crystal	symmetry	theory	volume [Å³ per atom]	expt.
KYP4O12	C2/c	r²SCAN	13	volume 12.97 Å³/atom (293 K, diffraction)